r²SCAN+U gives CoP4O11 in P2_1/c a heat of formation of -2.2 eV per atom. r2SCAN predicts that ThMnNi4 in F-43m has a density of 10.15 g/cc, an atomization energy per atom of 4.96 eV per atom and a total DOS at the Fermi energy of 0.373 per eV per atom. PBE gives Rh4Pt2Al7 in R-3m a density of 8.69 g/cc, an energy relative to the most stable decomposition products of -1 meV/atom, an atomization energy per atom of 5.50 eV per atom and a total DOS at the Fermi energy of 0.30 per eV per atom. HSE06 predicts that La2Cd3As4 in P3m1 has a theoretical smallest valence-to-conduction band separation at the same k-point of 1.12 eV. r²SCAN+D4 gives Y2H5Cl in P3m1 a theoretical bandgap energy of 0.9 eV. r2SCAN gives MoCrB4 in P-6m2 an atomic volume of 9 A^3/atom. r²SCAN+U gives FeBrF2 in C222_1 a density of 4.51 g/cc and an energy relative to the most stable decomposition products of 96 meV/atom. PBE gives ordered Zr0.5Ti2.5Sb in P-4m2 a compression modulus of 116 GPa. r2SCAN predicts that the ScMgTl(010) surface in Cmmm has a WF of 3.7 eV. PBE gives LaGaN2 in P2_1/c a heat of formation of -0.8 eV per atom. HSEsol gives Cs3Sn3SiCl13 in Pm a theoretical bandgap energy of 3.1 eV. PBE predicts that La2GeI2 in P-3m1 has an atomic volume of 41 A^3/atom. When it is measured, the volume is 37.29 Å³/atom (diffraction). r²SCAN+U fit to orders, Monte Carlo gives KCoF4 in Cmcm (transition: Néel) a Néel temperature from energy mapping of 196 K. PBE0 predicts that elpasolite-type Cs2AgInF6 has a magnetic moment of 0.0 μ_B/atom. r2SCAN gives KFeZnP2 in Cccm a theoretical bandgap energy of 0.6 eV. r2SCAN predicts that SrCaNp2O8 in C2/m has a theoretical smallest valence-to-conduction band separation at the same k-point of 0.95 eV. r2SCAN predicts that Tl2RuBr6 in C2/m has a theoretical bandgap energy of 0.3 eV. HSE06 predicts that CaHfO3 in R-3 has a heat of formation of -3.4 eV per atom. Experiment gives CaHfO3 (Pnma) a formation enthalpy of -425.1 kcal/mol (298 K). r²SCAN+U gives MnCrF7 in Imma an atomic volume of 13 A^3/atom. r²SCAN+rVV10 gives AgTeBr in P4_1 a magnetic moment of 0.0 μ_B/atom. r2SCAN predicts that Eu3Au2Zn2As4 in P-3m1 (remark: the magnetic order is undecided) has a largest local moment of 6.86 Bohr magnetons, a magnetization of 0.97 T, an abs(P(E_F)) of 77 % and an energy of the lowest non-ferromagnetic order relative to the ferromagnetic state of 1 meV per magnetic atom. r²SCAN+rVV10 gives RbAuO in Pnma a compression modulus of 21 GPa. r²SCAN+D4 predicts that AlOSCl5 in P2_1/m has a theoretical smallest valence-to-conduction band separation at the same k-point of 2.95 eV. HSE06 gives Cs2ZrF6 in P-3m1 an atomic volume of 21 A^3/atom. In the lab, it shows a volume of 19.81 Å³/atom (diffraction). r2SCAN gives BaZn2P2 in I4/mmm a compression modulus of 61 GPa. r2SCAN gives HfTiBi in I4/mmm a density of 11.13 g/cc, an energy relative to the most stable decomposition products of 46 meV/atom, an atomization energy per atom of 4.63 eV per atom and a total DOS at the Fermi energy of 0.53 per eV per atom. r²SCAN+rVV10 predicts that Hf4Sn3Te3S8 in P3 has a density of 5.48 g/cc, an energy relative to the most stable decomposition products of 55 meV/atom and an atomization energy per atom of 5.09 eV per atom. r²SCAN+U gives CeYb4O5 in I4/m (remark: the magnetic order is undecided) a largest local moment of 0.93 Bohr magnetons, a magnetization of 0.00 T, an abs(P(E_F)) of 0.0 % and an energy of the lowest non-ferromagnetic order relative to the ferromagnetic state of -3 meV per magnetic atom. r2SCAN gives Eu2FeH6 in Fm-3m a theoretical bandgap energy of 0.1 eV. r²SCAN+rVV10 gives KMgBe3N3 in P-31m an atomic volume of 11 A^3/atom. HSE06 gives KSn2Cl5 in I4/mcm a theoretical smallest valence-to-conduction band separation at the same k-point of 3.84 eV and a bandgap calculated with spin–orbit coupling (SOC) of 3.68 eV. PBE predicts that AgMnTe2 in I-42d has an atomic volume of 31 A^3/atom.